Calculated properties

With PBEsol, we obtain for Pt5 Rh1 (No. 12) a lowest optical phonon at the zone centre (negative if imaginary) of 73.90 cm⁻¹.

Calculations on CaPbHf2O6 (Imm2) (+3% biaxial strain in the (100) plane, other dimensions held) with B1WC yield a calculated band gap of 4.41 eV.

With r²SCAN+rVV10, we obtain for Ba1 N2 S4 Sr1 Ta2 (No. 107) a volume of 20.0 Å³/atom.

Calculations on In4HfO8 (C2/m) with r2SCAN yield a density of 6.673 g/cm³, a mean distance to the nearest neighbour of 2.060 Å, a lattice constant b of 3.332 Å, a β of the conventional cell of 124.6 ° and a mean distance from the Hf site to its 6 nearest neighbours of 2.102 Å.

Calculations on Al4 N1 P3 (No. 215) with LDA yield an energy of formation of -0.74 eV/atom.

With HISS, we obtain for Ru3 Ta2 Y1 (No. 123) a calculated band gap of 0.00 eV.

With PBEsol, we obtain for Ga2 Ge1 N4 Zn1 (No. 121) (+1.5% biaxial strain in the (001) plane) a calculated band gap of 1.51 eV. When unstrained Ga2 Ge1 N4 Zn1 (alloy, P63mc) is measured, the band gap is 3.02 eV.

With HSE06, we obtain for vacancy-ordered double perovskite Rb2SnCl6 (Fm-3m) a calculated band gap of 3.91 eV. In the lab, it shows an optical gap of 4.42 eV (powder, diffuse reflectance).

Calculations on wolframite-type NiWO4 (-1.5% biaxial strain in the (100) plane) with SevenNet-l3i5 (machine-learned potential) (remark: not the ground state; without LO-TO splitting) yield a top optical phonon of 849 cm-1. Experimentally, unstrained NiWO4 (P2/c) has a highest zone-centre phonon of 887 cm⁻¹ (powder, Raman scattering).

Calculations on Ir1 K1 S2 (No. 166) with r2SCAN (remark: without LO-TO splitting) yield a top optical phonon of 347 cm-1.

Calculations on Fe1 Mn1 V2 (No. 225) with r2SCAN (remark: doubtful) yield a net moment of 0.25 μB/atom.

With PBEsol, we obtain for Ag2 In1 Ta1 (No. 10) a lowest optical phonon at the zone centre (negative if imaginary) of 12.58 cm⁻¹.